Computed values

When MgYNi2Si2 in P-3m1 is calculated with PET-OMat-S (machine-learned potential), the volume is 16 Å³/atom.
When K4H2ClBr in P2/m (-1.5% biaxial strain in the (001) plane) is calculated with PET-OMat-S (machine-learned potential), the volume is 29 Å³/atom.
We ran LAK on Mg2ScSn in P4/mmm (at 4 GPa) and found that its volume is 21 Å³/atom.
When NaIrS2 in P6_3/mmc is calculated with vdW-DF-cx, the volume is 18 Å³/atom.
When YPt2Ge2 in I4/mmm is calculated with HSE06, the volume is 18 Å³/atom.
We ran r2SCAN on MgCd2WO6 in R3 (at 10 GPa) and found that its volume is 11 Å³/atom.
When MgCO3 in P321 (+2% uniaxial strain along [0001]) is calculated with PET-MAD-S 1.6 (machine-learned potential), the volume is 10 Å³/atom. In the lab, unstrained MgCO3 (R-3c) shows a volume of 9.29 Å³/atom (diffraction).
When ordered Ge0.625Si0.375 in R3m (+1.2% uniaxial strain along [11-20]) is calculated with HSE06, the volume is 22 Å³/atom.
We ran r2SCAN on Nb2Mo3 in R-3m (at 4 GPa) and found that its volume is 16 Å³/atom.
We ran r2SCAN on BaCoCu2O4 in P4/mmm and found that its volume is 15 Å³/atom.
When Rh2PdZn3 in P4/mmm is calculated with r²SCAN+D3(BJ)-ATM, the volume is 13 Å³/atom.
When Ba2InTaO6 in Fm-3m is calculated with r2SCAN, the volume is 14 Å³/atom.
We ran PET-OMAD-S (machine-learned potential) on ordered WZr0.5Ti0.5N2 in P3m1 and found that its volume is 10 Å³/atom.
When CdSb2 in Pna2_1 is calculated with r2SCAN, the volume is 36 Å³/atom.
When MgAg2SnTe4 in I-4 (-2.4% uniaxial strain along [100]) is calculated with PBEsol, the volume is 32 Å³/atom.
We ran LDA on In3PBi2 in P3m1 and found that its volume is 33 Å³/atom.